Formula; Symmetry; System; Functional; Remark; Result; lab value
H2SeO3; P1; at 4 GPa; rev-vdW-DF2; -; mh* (harmonic average over directions) 1.949 m_0; -
GaAl2As3 (gallium aluminum arsenide); P3m1; at the lattice parameters of GaAl2P3; GGA-PBEsol; -; "elastic stiffness c33 187.9 GPa; elastic stiffness c44 34.65 GPa"; -
BaCaSn2O6 (barium calcium tin oxide); P4/mmm; -; GGA-PBE; -; effective mass of electrons 0.18 m_0; -
Pd3Ru2PtSi3 (palladium ruthenium platinum silicide); Amm2; (001)-plane biaxial strain: +2%; GGA-PBEsol; -; "longest center-to-vertex distance in the Pt coordination polyhedron 2.981 Å; lattice strain Δd/d0 of the (001) planes -2.658 %"; -
Ge3Si3N8; Pm; +1% uniaxial strain along [001]; GGA-PBEsol; -; "lattice parameter a 7.848 Å; lattice parameter b 3.003 Å; c 7.937 Å; ρ 4.244 g/cm3; average nearest-neighbor distance ⟨dNN⟩ 1.771 Å; min. Ge–1NN distance 1.821 Å"; -
epsilon-Ti2N; P42/mnm; -1% biaxial strain in the (001) plane; GFN1-xTB (tight binding); -; "ΔE vs. the undeformed cell 1.684 meV/atom; average in-plane stress (tensile positive) -2.705 GPa"; -
intermetallic PtPdAu2; P2/m; +0.75% uniaxial deformation along [100]; GGA-PBEsol; -; "ΔE vs. the undeformed cell 0.501 meV/atom; uniaxial normal stress (compression negative) 1.250 GPa"; -
Co3NiSi4 (cobalt nickel silicide); R3; +3% uniaxial deformation along [1-100]; LDA; -; DOS within ~0.2 eV of EF 0.402 states/eV per atom; -
TiMoN2 (titanium molybdenum nitride); P-6m2; (0001)-plane biaxial strain: +0.8%; GGA-PBE; -; "DOS within ~0.2 eV of EF 0.358 states/eV per atom; average band velocity magnitude at EF 1.992 10⁵ m/s; ΔE vs. the undeformed cell 2.802 meV/atom; average in-plane stress (tensile positive) 5.584 GPa"; -
cubic trisilicon tetranitride; -; biaxially strained by +2.4% in the (001) plane, cell otherwise fixed; GGA-PBEsol; -; "average nearest-neighbor distance ⟨dNN⟩ 1.832 Å; min. N–1NN distance 1.809 Å; longest center-to-vertex distance in the N coordination polyhedron 1.920 Å"; -
CdNi2O4; Fd-3m; -; BLYP; doubtful: it includes the strain energy of another functional's geometry; formation energy -1.04 eV/atom; -
Nb2WCrN4 (niobium tungsten chromium nitride); Fmm2; -; GGA-PBE; -; net magnetization 0.18 μB per atom; -
NaLiBa2Sb2; P-62m; -; GGA-PBEsol; doubtful: it includes the strain energy of another functional's geometry; formation energy -0.88 eV/atom; -
NbTi2C2N; I4mm; uniaxially strained by -4.5% along [100], zero transverse strain; PET-OMAD-S (machine-learned potential); -; "ΔE vs. the undeformed cell 34.63 meV/atom; uniaxial normal stress (compression negative) -25.66 GPa"; -
Al3AsSb2; Imm2; -; GW (G0W0 from PBEsol); -; calculated VBM–CBM gap 1.58 eV; -
Nb4CN3; C2/m; P-3m1 configuration; GGA-PBEsol; -; DOS within ~0.4 eV of EF 0.310 states/eV per atom; -
Ba2CuO2Cl; R-3m; -1% biaxial strain in the (0001) plane; GGA-PBEsol; -; average volume per atom 24.0 Å³ per atom; unstrained Ba2CuO2Cl (R-3m): volume = 24.99 Å³/atom (diffraction)
intermetallic Fe2CoNi5; P4/mmm; -; EAM (force field); -; elastic stiffness c44 113.2 GPa; -
SiGe; P-6m2; -; GFN1-xTB (tight binding); -; B0 76 GPa; -
SnSiGe2; P3m1; +2.4% uniaxial deformation along [1-100]; PET-MAD-S 1.6 (machine-learned potential); -; average volume per atom 25.4 Å³ per atom; -
GaIn3N4 (gallium indium nitride); P-43m; -; GGA-PBE; -; average volume per atom 15.2 Å³ per atom; -
Li5SbO5; C2/m; +3% uniaxial strain along [001]; HSE06@PBE; -; calculated minimum vertical band gap 4.994 eV; -
WC2SiO8; Pm; -; r²SCAN; -; average volume per atom 10.6 Å³ per atom; -
CaSnS2 (calcium tin sulfide); Cmmm; -; PET-OMat-S (machine-learned potential); -; formation energy -1.28 eV/atom; -
In2Bi2As3Br3; -; sheet; vdW-DF-cx; doubtful; electron affinity χ 5.17 eV; -
Ag6Al5GaO12; P-31m; -; GGA-PBEsol; -; "ρ 6.499 g/cm3; average nearest-neighbor distance ⟨dNN⟩ 1.965 Å; lattice parameter a 5.022 Å; c 12.21 Å; average nearest-neighbor distance at the 6-coordinate Ga site 1.987 Å"; -
cubic tungstia; -; biaxially strained by -3% in the (110) plane, cell otherwise fixed; HSE06@PBE; -; calculated minimum vertical band gap 3.143 eV; unstrained WO3 (P21/c): smallest direct gap = 3.5 eV (direct optical gap, photoelectrochemical)
NaCl-type lithium hydride; -; -; SCAN; -; "Poisson's ratio νH in the Hill approximation 0.072; polycrystalline longitudinal sound velocity 10.74 km s⁻¹; polycrystalline transverse sound velocity 7.295 km s⁻¹; θD^el 1179 K"; Poisson's ratio = 0.086 (polycrystal, 298 K, 7Li isotope, ultrasound), longitudinal speed of sound = 10.15 km/s (polycrystal, 298 K, 7Li isotope, Voigt average of single-crystal constants, ultrasound), transverse speed of sound = 6.7 km/s (polycrystal, 298 K, 7Li isotope, shock waves), Debye temperature = 953 K (0 to 300 K, calorimetric, 7Li isotope, average over 0-300 K)
RbLi2CuS2 (rubidium lithium copper sulfide); P-6m2; -; GGA-PBEsol; -; "ρ 3.226 g/cm3; average nearest-neighbor distance ⟨dNN⟩ 2.760 Å; lattice parameter a 4.705 Å; c 6.096 Å; average nearest-neighbor distance at the 3-coordinate Rb site 2.716 Å"; -
vacancy-ordered double perovskite Rb2SeBr6; Fm-3m; at the lattice parameters of K2SeBr6; GGA-PBE; -; "average nearest-neighbor distance ⟨dNN⟩ 2.861 Å; average nearest-neighbor distance at the 12-coordinate Rb site 3.774 Å"; -
CoPtNi3Al3; Pm; -; SevenNet-0 (machine-learned potential); -; formation energy -0.63 eV/atom; -
lonsdaleite germanium; -; -; GFN1-xTB (tight binding); -; minimum optical phonon frequency ω_min at the Γ point (imaginary modes negative) 48.33 cm-1; -